According to LDA (VWN), trigonal MoIr [P$\bar{3}$m1, no. 164] has a DOS within ~0.2 eV of E$_F$ of 0.805 states/eV per atom and a mean Fermi speed of 4.831 10⁵ m/s.
At the mBJ level, wurtzite zinc sulfide shows an electron band mass of 0.27 m_e. Measurements on it find an electron mass of 0.28 m_e (experimental value quoted from Madelung's 1992 compilation).
According to PET-OMAD-S (machine-learned potential), Al2PAs [R3m] has a bulk modulus B of 76 GPa.
At the DFT-PBEsol level, trigonal BaAlGeH [P3m1, no. 156] (ε_[0001] = -1.6%, uniaxial) shows a bulk modulus B of 52 GPa.
According to PET-MAD-S 1.6 (machine-learned potential), hexagonal Nb$_2$AsP [P$\bar{6}$m2, no. 187] has an atomic volume of 16.7 Å³ per atom.
According to DFT (LDA), cubic NaZn$_2$ [Fd$\bar{3}$m, no. 227] has an atomic volume of 16.9 Å³ per atom.
At the DFT-PBEsol level, antifluorite lithium sulfide [Fm$\bar{3}$m, no. 225] shows a lowest optical-branch frequency at the BZ center (negative for an imaginary mode) of 335.0 cm⁻¹, an average κ$_L$ at 300 K of 13.28 W/m·K and a directionally averaged lattice thermal conductivity at 300 K without isotope scattering of 13.86 W/m·K.
At the DFT-r2SCAN level, tetragonal Hf$_2$Ni [I4/mcm, no. 140] shows a DOS within ~0.2 eV of E$_F$ of 0.800 states/eV per atom, a free-carrier plasma energy averaged over all directions of 1.990 eV, a basal-plane Drude plasma energy ħω_p of 1.875 eV, an intraband plasma frequency ω$_p$ (E ∥ c) of 2.203 eV, a directionally averaged resistivity–mean free path product of 31.25 10⁻¹⁶ Ω m² and a product of resistivity and electron mean free path in the ab plane of 34.79 10⁻¹⁶ Ω m².